Within SevenNet-0 (machine-learned potential), Heusler Ni2MnSb (Fm-3m) is found to have a volume of 14 Å³ per atom. In the lab, it shows a volume of 13.50 Å³/atom (diffraction). Within MACE-MPA-0 (machine-learned potential), CdVO3 (Cmmm) is found to have an energy relative to the Cmcm structure of 267.1 meV/atom.